{"formula": "Zr5Co2", "sg": "#15", "xc": "r2SCAN", "net spin moment [μB per atom]": 0.00}
{"formula": "LaGaBiSb", "sg": "#20", "xc": "r²SCAN+rVV10", "net spin moment [μB per atom]": 0.00}
{"formula": "Cu2CdGeTeS3", "sg": "#8", "xc": "HSE06", "net spin moment [μB per atom]": 0.00}
{"formula": "Bi2Mn13Al4Si2O28", "sg": "#12", "xc": "r²SCAN+U", "remark": "the magnetic order is undecided", "net spin moment [μB per atom]": 0.10}
{"formula": "Pd7Ag2", "sg": "#162", "xc": "r2SCAN", "remark": "the magnetic order is undecided", "net spin moment [μB per atom]": 0.20}
{"formula": "AuGa", "sg": "Pnma", "xc": "r2SCAN", "net spin moment [μB per atom]": 0.00}
{"formula": "Ca2ZnN2", "sg": "#139", "xc": "HSE06", "net spin moment [μB per atom]": 0.00}
{"formula": "Bi7Ru16AsO48", "sg": "#8", "xc": "r2SCAN", "net spin moment [μB per atom]": 0.09}
{"formula": "ZrTi2Co3", "sg": "#164", "xc": "r2SCAN", "net spin moment [μB per atom]": 0.46}
{"formula": "Sm3AlO6", "sg": "#148", "xc": "r2SCAN", "remark": "4f moments left out", "net spin moment [μB per atom]": 0.00}
{"formula": "V2SiO4", "sg": "Pnma", "xc": "r²SCAN+U", "remark": "the magnetic order is undecided", "net spin moment [μB per atom]": 0.00}
{"formula": "Co2ZrSi", "sg": "Fm-3m", "xc": "r2SCAN", "net spin moment [μB per atom]": 0.50}
{"formula": "NiAs-type NiPo", "xc": "r2SCAN", "net spin moment [μB per atom]": 0.00}
{"formula": "ScCu3", "sg": "#139", "xc": "r2SCAN", "net spin moment [μB per atom]": 0.00}
{"formula": "YSbSe3", "sg": "#160", "xc": "r²SCAN+D4", "net spin moment [μB per atom]": 0.00}
{"formula": "Y6MgFe2", "sg": "Immm", "xc": "r2SCAN", "net spin moment [μB per atom]": 0.23}
{"formula": "Sr2Au3Sb", "sg": "Fmmm", "xc": "r2SCAN", "net spin moment [μB per atom]": 0.00}
{"formula": "Cs2CaSe2", "sg": "Ibam", "xc": "r²SCAN+rVV10", "net spin moment [μB per atom]": 0.00}
{"formula": "Ti6BeTe2", "sg": "#189", "xc": "r2SCAN", "net spin moment [μB per atom]": 0.00}
{"formula": "Ag3AuIr4(SO4)8", "sg": "#12", "xc": "HSE06", "net spin moment [μB per atom]": 0.00}
{"formula": "Cu2HgGeSe2S2", "sg": "#5", "xc": "HSE06", "net spin moment [μB per atom]": 0.00}
{"formula": "Gd2PdAl3", "sg": "#194", "xc": "r2SCAN", "net spin moment [μB per atom]": 2.57}
{"formula": "MgZn4O5", "sg": "I-4m2", "xc": "r²SCAN+rVV10", "net spin moment [μB per atom]": 0.00}
{"formula": "ZnCoF6", "sg": "#148", "xc": "HSE06", "net spin moment [μB per atom]": 0.00}
{"formula": "Sc4HfN5", "sg": "#12", "xc": "r2SCAN", "net spin moment [μB per atom]": 0.00}
{"formula": "Cu2Sb-type MnAlGe", "sg": "#129", "experiment": "net moment 0.567 μB/atom (extrapolated to 0 K, by magnetisation measurements, on a single crystal)", "xc": "r2SCAN", "net spin moment [μB per atom]": 0.79}
{"formula": "Ni3Pt4", "sg": "#146", "xc": "PBEsol", "net spin moment [μB per atom]": 0.47}
{"formula": "Ag3Sn3Se8", "sg": "#166", "xc": "r²SCAN+rVV10", "remark": "the magnetic order is undecided", "net spin moment [μB per atom]": 0.05}
{"formula": "Y2Te2S", "sg": "Fddd", "xc": "r²SCAN+rVV10", "net spin moment [μB per atom]": 0.00}
{"formula": "In2Se2S", "sg": "#109", "xc": "r2SCAN", "net spin moment [μB per atom]": 0.00}
{"formula": "Mg8Sn7BAs16", "sg": "I-4", "xc": "HSEsol", "net spin moment [μB per atom]": 0.00}
{"formula": "CaCu5-type GdCu5", "xc": "r2SCAN", "net spin moment [μB per atom]": 1.24}